Computed values

At the DFT-r2SCAN level, orthorhombic GaLaSr2O5 (Pna21, No. 33) shows a magnetization M of 0.00 μ_B/atom.
According to DFT-r2SCAN, NaYZnWO6 (P21) has a density ρ of 6.60 g/cm³, an energy above the lowest-energy combination of other phases of 24 meV per atom and an atomisation energy per atom of 5.78 eV atom⁻¹.
At the HSE06, as a correction to r²SCAN+rVV10 level, the (001) surface of Pb2HgO2F2 (C2/m) shows a HSE06 ionisation potential (IP) for the lowest-energy facet of 6.11 eV and a depth of the HSE06 conduction band minimum below the vacuum level of 2.43 eV.
At the r²SCAN, from the Fermi surface level, L12 Ni3Sn (Pm-3m) shows an average plasma frequency of 1.74 eV.
At the DFT-r2SCAN level, monoclinic NiSbS3 (C2/m, No. 12) shows a volume per atom of 20.6 Å³/atom.
At the DFT-r2SCAN level, hexagonal SnCoU (11-21) (P-62m, No. 189) (remark: on the UCo side of (11−21), with the saddle 0.18 eV below the gas) shows an E_a(NH3(g) dissociative adsorption, r2SCAN) of 0.00 eV.
At the DFT-r2SCAN level, hexagonal elpasolite AlNaCs2F6 (02-27) shows a γ_surf of 0.43 J m-2.
At the DFT-r2SCAN level, orthorhombic CoUGe (101) (Pnma, No. 62) (remark: on (101), with the saddle 0.74 eV below the gas) shows an E_a(H2O(g) dissociative adsorption, r2SCAN) of 0.00 eV.
According to DFT-r2SCAN, Sc3Tl (Pm-3m) has a magnetization M of 0.48 μ_B/atom.
At the a learned potential, on slabs that it relaxed and DFT didn't level, NaCo3O6 (C2/m) shows an average surface energy of the equilibrium crystal shape from slabs relaxed with a machine-learned potential rather than DFT of 0.87 J m-2, an area fraction of the dominant facet family in the Wulff shape (MLIP-relaxed slabs, no DFT relaxation) of 43 %, a Wulff shape flatness (MLIP-relaxed slabs, no DFT relaxation) of 2.161, an elongation of the Wulff construction from slabs optimized with a machine learning interatomic potential but not with DFT of 1 and a Wulff particle sphericity Ψ (surface slabs relaxed by a machine-learning force field, not DFT) of 0.82.
According to r²SCAN+rVV10, orthorhombic TbSO3Cl (Pnma, No. 62) (remark: 4f moments left out) has a magnetization M of 0.00 μ_B/atom.
According to revTPSS, Ca2Ag3Zn (Cm) has a density ρ of 5.92 g/cm³ and a total density of states (TDOS) at E_F of 0.46 per eV per atom.
At the r²SCAN+rVV10 level, orthorhombic AlLa3Te6 (221) (Cmc21, No. 36) shows a γ_surf of 0.51 J m-2.
According to HSE06+D3, HgZnB4C16N16 (P-3m1) has a magnetization M of 0.00 μ_B/atom.
According to RPBE, tetragonal PbFe6Ge (001) (P4/mmm, No. 123) has an energy of oxygen adsorption with the revised Perdew–Burke–Ernzerhof (RPBE) functional of -0.768 eV.
At the the study of doping limits (r²SCAN+rVV10, against HSE06's band edges) level, monoclinic HgAg2Se2 (C2/m, No. 12) shows an n-type Fermi-level limit below E_C of 0.02 eV and a p-type Fermi-level pinning energy above the valence-band maximum of 0.06 eV.
According to DFT-r2SCAN, monoclinic wolframite NbScO4 has a clamped-ion permittivity ε_∞ computed with the r2SCAN functional of 4.99.
According to DFT-HSE06, Cr4Sn3Ru(PO4)8 (Cm) has a density ρ of 4.18 g/cm³ and an energy above the lowest-energy combination of other phases of 118 meV per atom.
At the DFT-r2SCAN level, YNi47Cu16 (I4/mmm) (remark: the magnetic order is undecided) shows a magnetization M of 0.39 μ_B/atom.
At the DFT-r2SCAN level, rhombohedral Ag6Pd (R-3m, No. 166) shows a density ρ of 10.50 g/cm³, an energy above the lowest-energy combination of other phases of 35 meV per atom, an atomisation energy per atom of 3.05 eV atom⁻¹ and a total density of states (TDOS) at E_F of 0.24 per eV per atom.
At the r²SCAN+rVV10 level, orthorhombic CrSeI (Pmmn, No. 59) shows a density ρ of 5.21 g/cm³, an energy above the lowest-energy combination of other phases of 5 meV per atom and an atomisation energy per atom of 3.38 eV atom⁻¹.
At the r²SCAN+rVV10 level, monoclinic VS5 (C2/c, No. 15) shows a calculated bandgap of 0.00 eV.
According to DFT-r2SCAN, γ-Y2Si2O7 (P21/c, No. 14) has a volume per atom of 12.9 Å³/atom. In experiments on Y2Si2O7 (C2/m), the volume is 12.91 Å³/atom (100 K, diffraction).
At the HSE06+D3 level, BeTe (F-43m) shows a volume per atom of 21.3 Å³/atom.